Ba3 N1 Nb5 O14 (space group #7) | r²SCANh | computed least direct gap: 3.81 eV | computed band gap with spin-orbit coupling: 3.31 eV | density: 5.75 g/cm³ | energy above competing phases: 14 meV/atom
B5 Co3 Ru1 (space group #63) | DFT-r2SCAN | formation energy: -0.14 eV per atom
As4 Th3 (space group #129), (111) facet | DFT-r2SCAN | work function: 3.20 eV
(C2H6)(CH4)(HCl)2(PBrF2) (space group #1) | r²SCAN+rVV10 | volume: 13.1 Å³ per atom
Y2SnS4 (space group R-3m) | r²SCAN with the gap of HSE06, with independent particles | film's extinction coefficient k at 193 nm: 2.06 | film's refractive index n at 193 nm: 1.43
Cd11 Na1 (space group #141) | DFT-r2SCAN | density: 7.56 g/cm³ | energy above competing phases: 8 meV/atom | cohesive energy: 1.12 eV/atom | states at Fermi level: 0.23 per eV per atom
Cu4 Se4 Zr1 (space group #160) | DFT-HSE06 | volume: 21.8 Å³ per atom
Pd6 Y1 Zr1 (space group #194) | DFT-r2SCAN | phonon-limited resistivity at 300 K along the best direction in r2SCAN, with any correction for spin-orbit coupling: 4.78 μΩ cm
Y2Ag7O2IBr7Cl (space group I4mm) | DFT-r2SCAN | formation energy: -1.26 eV per atom
ordered Mg0.25Zn0.75Sb (space group #4), temperature: 900, bands: hse06, carriers: holes, doping: 19 | strained cells' stresses (r²SCAN) | longitudinal modulus, as AMSET was given it: 89 GPa
Ge4 S7 Se1 Sn4 (space group #4), (10-2) facet | r²SCAN+rVV10 | surface energy: 0.42 J/m²
K6 Na6 O6 W1 (space group #148) | r²SCAN, for the best-conducting or the mean polarisation | energy of the lowest plasmon for the best-conducting or the mean polarisation: 2.58 eV
Zn7(CN2)6(OH)F (space group Imm2) | r²SCAN+rVV10 | net magnetic moment: 0.00 μB per atom
Cs1 Dy1 Sb2 Te5 (space group #62) | r²SCAN+rVV10 | shear modulus: 15 GPa | Young's modulus: 38 GPa
S1 Se1 Ti1 (space group #164) | r²SCAN+rVV10 | shear modulus: 26 GPa | Young's modulus: 63 GPa
B1 F7 S1 (space group #195) | HSE06+D3 | volume: 16.0 Å³ per atom [measured: B1 F7 S1 (Pnma): volume = 13.77 Å³/atom (diffraction)]
Ni3Be3P (space group R3m) | DFT-r2SCAN | density: 5.68 g/cm³ | cohesive energy: 4.53 eV/atom | states at Fermi level: 0.293 per eV per atom
Au2 Mg1 O4 (space group #88) | r²SCANh, of the electrons alone, at long wavelengths | birefringence: 0.311 | refractive index: 2.500
Ti3W4Si4N13 (space group P-3m1) | r²SCAN, for the best-conducting or the mean polarisation (remark: above a zero of ε1 at 1.33 eV that is too damped to count) | energy of the lowest plasmon for the best-conducting or the mean polarisation: 16.59 eV
K2 O3 Sn2 (space group #59) | r²SCAN+rVV10 | shear modulus: 23 GPa | Young's modulus: 54 GPa
Ge1 Hf1 Te4 (space group #36) | rev-vdW-DF2 | net magnetic moment: 0.00 μB per atom
Ta13Nb2 (space group P42/mnm), (201) surface | DFT-PBEsol | surface energy: 2.83 J/m²
Ga2 Rb1 Te3 Tl1 (space group #10) | r²SCAN+rVV10 | bulk modulus: 25 GPa
Ba7 Bi8 O24 (space group #155) | DFT-r2SCAN | density: 7.77 g/cm³ | energy above competing phases: 8 meV/atom | cohesive energy: 4.45 eV/atom | states at Fermi level: 0.11 per eV per atom
BiSb2Te (space group R3m) | r²SCAN+rVV10 | spin polarisation of the current, negative for the minority spin: 0.00 % | root-mean-square Fermi velocity: 12.26 10⁵ m/s | lowest plasma frequency of any direction: 8.70 eV | resistivity times mean free path: 8.2 10⁻¹⁶ Ω m² | resistivity times mean free path, along the best axis: 8.0 10⁻¹⁶ Ω m² | resistivity times mean free path, along the worst axis: 8.4 10⁻¹⁶ Ω m²
B1 Ba1 F1 O3 Zn1 (space group #174) | DFT-r2SCAN | electronic permittivity: 2.90 | lowest optical vibration at Γ: 119 cm⁻¹ | highest vibration at Γ, with the longitudinal shift: 1348 cm⁻¹ | lowest polar vibration: 119 cm⁻¹ | static birefringence: 0.45
Sc3Mg7N2 (space group R-3m) | DFT-r2SCAN | net magnetic moment: 0.00 μB per atom
Ge1 Ru2 Zr1 (space group #225) | DFT-r2SCAN | bulk modulus: 223 GPa
Co1 Te1 Y1 (space group #216) | DFT-r2SCAN | net magnetic moment: 0.00 μB per atom
O4 P1 Rh1 (space group #63), (001) facet | DFT-r2SCAN | surface energy: 1.43 J/m²
Mo1 Na1 O2 (space group #166), temperature: 300 | Boltzmann equation in PET-OMat, on a structure that the potential relaxed and DFT didn't | mean lattice thermal conductivity at 300 K by the Boltzmann equation in a learned potential: 14.37 W/(m K) | lattice thermal conductivity in its best direction at 300 K by the Boltzmann equation in a learned potential: 19.22 W/(m K) | lattice thermal conductivity in its worst direction at 300 K by the Boltzmann equation in a learned potential: 4.68 W/(m K) | ratio of the best direction's lattice thermal conductivity to the worst's at 300 K by the Boltzmann equation in a learned potential: 4.11 | mean lattice thermal conductivity with one isotope of each element at 300 K by the Boltzmann equation in a learned potential: 15.03 W/(m K) | mean width of the phonons, as a share of their frequency, at 300 K by the Boltzmann equation in a learned potential: 1.67 %
B2 Cs1 Hf1 O9 Rb1 W1 (space group #5) | DFT-HSE06 | computed least direct gap: 5.73 eV